First-principles data

Within DFT-PBE, a sheet of Bi2Te2S (+2.4% uniaxial strain along a shortest lattice vector) is found to have a mean nearest-neighbour distance of 3.035 Å, a vertical height h between the lowest and highest atoms of 7.020 Å, a shortest Bi–X distance (X in the first shell) of 3.024 Å, a maximum distance from Bi to its first-shell neighbors of 3.062 Å and a resulting in-plane strain in the transverse direction of -0.566 %. Within DFT-r2SCAN, trigonal NaLiSe$_2$ [P$\bar{3}$m1] is found to have a m$_e$* of 0.31 mₑ. tetragonal LaYAl$_2$O$_6$ [P4/mmm] was studied in DFT-PBEsol (remark: doubtful), where its hole effective mass m$_h$* harmonically averaged over directions equals 0.838 mₑ. cubic FeCo$_3$ [Pm$\bar{3}$m] was studied in DFT-PBE, where its elastic constant C$_{44}$ equals 130.8 GPa, its maximum local spin moment equals 2.606 Bohr magnetons, its ν$_{VRH}$ equals 0.313, its longitudinal wave velocity of the polycrystalline aggregate equals 6.052 km/s, its aggregate shear-wave velocity V$_S$ equals 3.157 km/s and its Debye temperature (elastic) equals 471.2 K. rhombohedral BiAgO$_2$ [R$\bar{3}$m] was studied in DFT-PBE, where its mean atomic volume equals 18.9 Å³/atom. Within DFT-PBEsol, trigonal Ta$_2$N [P$\bar{3}$m1] (uniaxially strained by -3.6% along [0001]) is found to have a computed bandgap energy of 0.00 eV. Experimentally, unstrained Ta2N (phase not stated) has a band gap of 0 eV (metallic, no gap). Within DFT-PBEsol, cubic Cs$_2$VPbI$_6$ [Fm$\bar{3}$m] (remark: without LO-TO splitting) is found to have a maximum zone-center phonon frequency (no LO-TO splitting) of 179 cm-1. Mn3Sn [I4/mmm] (+1.2% biaxial strain in the (001) plane) was studied in DFT-PBEsol, where its strain component in the direction normal to (001) equals -1.230 %. Within DFT-r2SCAN, Pb2ZnTe3 [I4/mmm] (at 1 GPa) is found to have a dilatation ΔV/V of -2.487 %. PbAl2SnO6 [I-42m] was studied in DFT-r2SCAN (remark: doubtful), where its hole effective mass m$_h$* harmonically averaged over directions equals 0.804 mₑ. Within MACE-MPA-0 (machine-learned potential), tetragonal W$_2$RuAl$_5$ [P4/mmm] (remark: without LO-TO splitting) is found to have a maximum zone-center phonon frequency (no LO-TO splitting) of 329 cm-1. Within DFT-PBEsol, a 2D sheet of HfS$_2$ is found to have a computed minimum vertical band gap of 1.989 eV. trigonal In$_2$Al$_4$As$_4$BiP [P3m1] (at a pressure of 3 GPa) was studied in DFT-r2SCAN, where its mean atomic volume equals 24.4 Å³/atom. hexagonal Laves phase HfFe$_2$ was studied in DFT-PBE, where its formation energy per atom equals -0.34 eV/atom. Within optB88-vdW, tetragonal Ga$_2$Al$_2$PAs$_3$ [P$\bar{4}$m2] ((001) in-plane biaxial strain of +1%, no out-of-plane cell relaxation) is found to have a m$_e$* of 0.09 mₑ. Within GW (G0W0@PBE), rock-salt SnSe (remark: doubtful: the step to a band edge, which was taken from another method's bands, may not hold here) is found to have a computed bandgap energy of 0.23 eV. As measured, SnSe (orthorhombic Pnma layered) has a band gap of 0.83 eV (295 K, near-infrared absorption spectroscopy).